Simulation summary

Task: estimate the PET-OMat-S+D3(BJ) (machine-learned potential) result for CaReH9 (P6_3/mmc, No. 194).
Answer: elastic constant C44 5.86 GPa

Task: estimate the DFT (PBE) result for CdHgTe2 (P3m1, No. 156) (+2.4% uniaxial deformation along [1-100]).
Answer: energy relative to the unstrained cell 2.105 meV/atom and uniaxial stress, positive in tension 0.841 GPa

Task: estimate the DFT (PBE) result for ZnBC (P-6m2, No. 187) (remark: doubtful).
Answer: density 4.895 g/cm³, mean distance to the nearest neighbour 1.957 Å, lattice constant c 4.654 Å and mean distance from the Zn site to its 18 nearest neighbours 2.781 Å

Q: What does DFT (PBEsol) give for YInSc8Ga2N12 (C2/m, No. 12)?
A: The hole mass (harmonic mean over directions) is 0.377 m_e.

Q: What does GFN1-xTB (tight binding) give for SnSi9 (I-4m2, No. 119) (-0.5% uniaxial deformation along [001])?
A: The lowest optical phonon at the zone centre (negative if imaginary) is 53.36 cm⁻¹.

Q: What does HSE06@PBE give for a sheet of PbSnCl4 (lattice parameters set to PbSnBr4 values)?
A: The calculated band gap is 3.3 eV.

Task: estimate the SevenNet-0 (machine-learned potential) result for Hf2Sn2S7Se (Cm, No. 8).
Answer: volume 24 Å³/atom

Task: estimate the DFT (PBE) result for Pt3NiSi4 (Pm, No. 6).
Answer: shortest distance from Si to its first shell of neighbours 2.363 Å and longest distance from Si to its first shell of neighbours 2.748 Å

Task: estimate the PBE+D3(BJ) result for MoCrS4 (P-6m2, No. 187) (+2.4% biaxial strain parallel to (0001)).
Answer: lattice constant a 3.161 Å, lattice constant c 11.87 Å, density 4.466 g/cm³, mean distance to the nearest neighbour 2.360 Å, shortest distance from Mo to its first shell of neighbours 2.402 Å and longest distance from Mo to its first shell of neighbours 2.402 Å

Q: What does revPBE+SOC give for cubic ZrN (+1% biaxial strain parallel to (001))?
A: The density of states within about 0.2 eV of the Fermi level is 0.348 states/eV per atom and the mean Fermi velocity is 9.754 10⁵ m/s.

Task: estimate the GW (G₀W₀@PBE) result for hexagonal BN.
Answer: calculated band gap 4.9 eV
In the lab, it shows a band gap of 5.97 eV (hexagonal, single crystal).

Task: estimate the SevenNet-0 (machine-learned potential) result for RuCo2PtAl4 (Cmmm, No. 65) (-0.5% biaxial strain parallel to (001)).
Answer: volume 13 Å³/atom

Q: What does SevenNet-l3i5 (machine-learned potential) give for MgCdZn2O4 (P3m1, No. 156)?
A: The volume is 13 Å³/atom.

Task: estimate the RPBE result for Pb2BiNbO6 (Amm2, No. 38) ((010)-plane biaxial strain: -3%, cell clamped out of plane) (remark: doubtful: it relaxed to a cell whose proportions differ from the given one's by over 8%).
Answer: electron effective mass 0.53 m_e

Task: estimate the DFT (PBE) result for Sc2InN3 (Immm, No. 71) (-1% uniaxial deformation along [010]).
Answer: calculated band gap 1.1 eV

Q: What does DFT (PBEsol) give for hexagonal WSi2 (P6_222, No. 180)?
A: The volume is 13 Å³/atom.
In the lab, WSi2 (I4/mmm) shows a volume of 13.48 Å³/atom (diffraction).